- layered alpha-LiAlO2, biaxially strained by +1.5% in the (0001) plane: GGA-PBEsol (remark: without LO-TO splitting) highest phonon wavenumber at q = 0 (without LO–TO splitting) 696 cm^-1
- Hg2SeTe (No. 115): GGA-PBEsol (remark: without LO-TO splitting) highest phonon wavenumber at q = 0 (without LO–TO splitting) 149 cm^-1
- LaCrO3 (No. 62): GGA-PBE (remark: not the ground state; without LO-TO splitting) highest phonon wavenumber at q = 0 (without LO–TO splitting) 642 cm^-1
- Ge3Si (No. 160), biaxially strained by -1.5% in the (0001) plane: GGA-PBEsol (remark: without LO-TO splitting) highest phonon wavenumber at q = 0 (without LO–TO splitting) 405 cm^-1
- MgZn4S5 (No. 160): PET-OMAD-S (machine-learned potential) (remark: without LO-TO splitting) highest phonon wavenumber at q = 0 (without LO–TO splitting) 403 cm^-1
- SnPtS4 (P2/m), +1% biaxial strain in the (100) plane, other dimensions held: PBE+D3(BJ) (remark: without LO-TO splitting) highest phonon wavenumber at q = 0 (without LO–TO splitting) 327 cm^-1
- NiAs2 (No. 15): PET-OMat-S (machine-learned potential) (remark: without LO-TO splitting) highest phonon wavenumber at q = 0 (without LO–TO splitting) 299 cm^-1
- zinc-blende SiGe (F-43m), +1% biaxial strain in the (001) plane: GGA-PBEsol (remark: without LO-TO splitting) highest phonon wavenumber at q = 0 (without LO–TO splitting) 402 cm^-1 [measured: Si0.5Ge0.5 (diamond-type random alloy, Fd-3m): highest zone-centre phonon = 490 cm⁻¹ (film, 300 K, Raman scattering)]
- InGaPSb (No. 160): PET-OMAD-S (machine-learned potential) (remark: without LO-TO splitting) highest phonon wavenumber at q = 0 (without LO–TO splitting) 330 cm^-1
- LaAlO3 (I4/mcm): PET-MAD-S 1.6 (machine-learned potential) (remark: without LO-TO splitting) highest phonon wavenumber at q = 0 (without LO–TO splitting) 774 cm^-1
- AgCuPdAl (No. 216): PET-MAD-S 1.6 (machine-learned potential) (remark: without LO-TO splitting) highest phonon wavenumber at q = 0 (without LO–TO splitting) 250 cm^-1
- ZrSe2 (P-3m1), -3% uniaxial strain along [11-20]: GFN1-xTB (tight binding) (remark: doubtful: it relaxed to a cell whose proportions differ from the given one's by over 8%; without LO-TO splitting) highest phonon wavenumber at q = 0 (without LO–TO splitting) 199 cm^-1